First-principles data

Al3 As2 Ga2 Sb3 in Cm; HSE06@PBE; calculated minimum direct band gap 1.013 eV
cassiterite (tin dioxide); HSE06@PBE; calculated minimum direct band gap 2.827 eV; vs experiment: band gap = 3.6 eV (tetragonal)
Ge4 H1, 2D sheet; hybrid DFT (HSE06); calculated minimum direct band gap 0.796 eV
1T-hafnium disulfide in P3̄m1, 2D sheet, 3-layer stack; DFT (LDA); calculated minimum direct band gap 1.817 eV
monoclinic HfO2 in P21/c; HSE06@PBE; calculated minimum direct band gap 6.015 eV; vs experiment: smallest direct gap = 5.61 eV (monoclinic, powder, 300 K, diffuse reflectance)
corundum-type indium(III) oxide, (0001)-oriented surface, thickness t = 9.7 Å; HSE06@PBE; calculated minimum direct band gap 2.801 eV; vs experiment: bulk In2O3 (Ia-3): band gap = 2.6 eV
Ge1 Si2 Sn1 in P3m1; DFT (r2SCAN) (remark: doubtful: the gap is so narrow that the bands may be crossed or inverted); calculated minimum direct band gap 0.064 eV
gallium germanium telluride (GaGeTe) in R3̄m, 2D sheet, 1 monolayer; PBE+D3(BJ); calculated minimum direct band gap 0.996 eV
Al1 Ga2 P3 in P3m1, (112̄0)-oriented surface, thickness t = 7.8 Å; HSE06@PBE; calculated minimum direct band gap 2.338 eV
Sb2 Se2 Te1 in R3m, 2D sheet, 1 monolayer; DFT (LDA); calculated minimum direct band gap 0.932 eV
rock-salt BaSe in Fm-3m, (001) surface, 16.4 Å film; PBEsol+SOC; calculated minimum direct band gap 1.579 eV; vs experiment: bulk BaSe (NaCl type, Fm-3m): smallest direct gap = 3.66 eV (single crystal, 2 K, direct gap at X point)
MgZnO2 in R3m, (11-20) surface, 4.8 Å film; AM05; calculated minimum direct band gap 2.301 eV; vs experiment: MgZnO2 (alloy, P63mc): band gap = 4.5 eV (film)
Cd1 Mg1 Se2 in Pmn2₁; HSE06@PBE; calculated minimum direct band gap 2.305 eV
Cd1 Mg1 Te2 in P3m1, (112̄0)-oriented surface, thickness t = 4.6 Å; HSE06@PBE; calculated minimum direct band gap 3.326 eV
Hf1 Pt1 Se4 in C2/m; DFT (LDA) (remark: doubtful: the gap is so narrow that the bands may be crossed or inverted); calculated minimum direct band gap 0.408 eV
α-cristobalite-like carbon dioxide in P4₁2₁2; B3LYP; calculated minimum direct band gap 9.328 eV
Ba1 C1 Cl1 N1 S1 in P2₁/m, (010)-oriented surface, thickness t = 9.1 Å; DFT (PBEsol); calculated minimum direct band gap 4.010 eV
Al1 As3 Ga2 in Imm2, (100)-oriented surface, thickness t = 6.0 Å; HSE06@PBE; calculated minimum direct band gap 1.442 eV
Ge1 N2 O1 Si1 in P2₁; PBE+D3(BJ); calculated minimum direct band gap 3.756 eV
Ge2 N2 O1 in Cmc2₁, (110)-oriented surface, thickness t = 9.8 Å; HSE06@PBE; calculated minimum direct band gap 3.488 eV
Ga1 In1 Se2 in Pmn2₁, 2D sheet, 2-layer stack; HSE06@PBE; calculated minimum direct band gap 1.879 eV
hafnium silicate (HfSiO₄) in I4₁/amd, (110)-oriented surface, thickness t = 9.3 Å; PBE0@PBE; calculated minimum direct band gap 7.060 eV
In4AlP3As2 in R3m; DFT (PBE); calculated minimum direct band gap 0.763 eV
Cd1 Pb2 S2 Se1 in P3̄m1, (101̄0)-oriented surface, thickness t = 3.6 Å; DFT (PBEsol); calculated minimum direct band gap 0.818 eV
B1 zinc oxide, (001)-oriented surface, thickness t = 10.8 Å; PBE+D3(BJ); calculated minimum direct band gap 1.965 eV; vs experiment: bulk ZnO (P63mc): band gap = 3.37 eV (300 K)
wurtzite CdTe in P63mc, (10-10) surface, 16.2 Å film; DFT (PBEsol); calculated minimum direct band gap 1.055 eV; vs experiment: CdTe (wurtzite, P63mc): band gap = 1.53 eV (nanostructure, micro-photoluminescence)
B1 Ga1 P2 in R3m; HSE06@PBE; calculated minimum direct band gap 2.099 eV
As1 Ga1 In2 Sb2 in P3m1, (112̄0)-oriented surface, thickness t = 4.5 Å; DFT (PBE); calculated minimum direct band gap 1.420 eV
α-quartz germania in P3₂21, (0001)-oriented surface, thickness t = 9.6 Å; hybrid DFT (HSE06); calculated minimum direct band gap 5.158 eV; vs experiment: bulk GeO2 (hexagonal, quartz type, P3121): band gap = 6.6 eV
alpha-cristobalite silica, (100)-oriented surface, thickness t = 12.6 Å; HSE06@PBE; calculated minimum direct band gap 4.392 eV; vs experiment: bulk SiO2 (P42/mnm): optical gap = 8.75 eV (single crystal, 290 K, optical absorption threshold)
Cd1 O4 Sn3 in Amm2, 2D sheet, 2-layer stack; DFT (r2SCAN); calculated minimum direct band gap 0.793 eV
zinc-blende InP in F-43m, (110) surface, 6.2 Å film; DFT (PBEsol); calculated minimum direct band gap 1.053 eV; vs experiment: bulk InP (sphalerite, F-43m): band gap = 1.35 eV (at Γ)